DFT results

r2SCAN run on Co15Mn2Y2 (space group R-3m, no. 166) finished: ΔEf = -0.1 eV per atom
r2SCAN run on wurtzite-derived Mg2SbN3, (110) face finished: surface energy σ = 1.8 J/m^2
r2SCAN+rVV10 run on alpha-S, without spin polarization finished: calculated energy gap = 2.2 eV [experiment: S (orthorhombic, Fddd): band gap = 2.6 eV]
HSE06 run on InAsTe3 (space group P2_1/m, no. 11) finished: calculated energy gap = 0.0 eV
HSE06 fit to orders run on Mn5O8 (space group C2/m, no. 12), transition: Néel finished: mean-field Néel temperature T_N from HSE06 energy mapping = 119 K, Curie–Weiss temperature ΘCW from a spin-model fit to HSE06 energies of magnetic orders = 7 K, magnon bandwidth W from a fit to HSE06 energies of magnetic configurations = 33 meV, magnon velocity from HSE06 energy mapping = 4.0 km/s
HSE06 run on kesterite SnZnAg2Te4 finished: calculated direct band gap = 0.90 eV, crystallographic density Dx = 5.83 g cm⁻³, E_compound − E_competing phases = -13 meV atom⁻¹
HSE06+D3 run on ZnErCsTe3 (space group Cmcm, no. 63) finished: ΔEf = -1.3 eV per atom
r2SCAN run on monoclinic YLiO2 finished: ΔEf = -3.2 eV per atom
r2SCAN run on ZnMoN2 (space group P63mc), (10-13) surface finished: surface energy σ = 2.2 J/m^2
HSE06 run on LiAuSe2 (space group C2/m) finished: calculated energy gap = 0.0 eV
r2SCAN+rVV10 run on LaNiAs2 (space group P4/nmm) finished: crystallographic density Dx = 7.14 g cm⁻³, E_compound − E_competing phases = 66 meV atom⁻¹, cohesive energy (E_coh) = 4.83 eV per atom, electronic density of states at the Fermi level N(EF) = 0.85 per eV per atom
AMSET (on r2SCAN's bands) run on GaCd2CuTe4 (space group I-4, no. 82), light: lamp, lifetime: 1, gap: HSE06, bands: semilocal finished: μe in the photovoltaic cell = 1443.1 cm²/(V s), hole mobility (μh) of the cell's absorber = 81.9 cm²/(V s)
AFQMC on cohesion (with the RPA's size correction) run on BeZnGe2N4 (space group I-4, no. 82) finished: AFQMC cohesive energy = 4.58 eV per atom, fraction of the cohesive energy due to electron correlation = 45.8 %
r2SCAN run on Sn6CuLa2 (space group Amm2, no. 38), (111) face finished: surface energy σ = 0.8 J/m^2
r2SCAN+U+rVV10 run on FeOCl (space group Pmmn, no. 59) finished: ΔEf = -1.4 eV per atom [experiment: formation enthalpy = -407.1 kJ/mol (298 K)]
r2SCAN run on Fe5Mn3 (space group Cmmm, no. 65), (130) face finished: surface energy σ = 2.2 J/m^2
r2SCAN+U run on columbite-type V2ZnO6 finished: compression modulus = 162 GPa [experiment: V2ZnO6 (monoclinic ambient phase, C2/m): bulk modulus = 129 GPa (300 K, high-pressure synchrotron powder XRD)]
the RPA on formation and cohesion (on r2SCAN's orbitals) run on In6Ni4Ca (space group P-6m2, no. 187) finished: E_coh (RPA) = 3.24 eV per atom
r2SCAN run on pyrochlore Mo2Gd2O7 finished: crystallographic density Dx = 7.41 g cm⁻³, E_compound − E_competing phases = 44 meV atom⁻¹, cohesive energy (E_coh) = 6.41 eV per atom, electronic density of states at the Fermi level N(EF) = 0.22 per eV per atom
derived from the RPA on the spins' coupling (on r2SCAN+U's orbitals) run on CrGaNiO4 (space group P4_122, no. 91) finished: EFM − E_AFM for the lowest antiparallel configuration (RPA) = 8.2 meV per magnetic atom
r2SCAN run on WZr3N6 (space group Ia-3, no. 206) finished: cell volume per atom = 12 Å³/atom
r2SCAN run on NbMg2N3 (space group C2/c, no. 15) finished: cell volume per atom = 12 Å³/atom
r2SCAN+U run on Ni5O8 (space group R-3m, no. 166) finished: net spin moment = 0.0 μB/atom
r2SCAN run on pyrochlore Pt2Y2O7 finished: cell volume per atom = 12 Å³/atom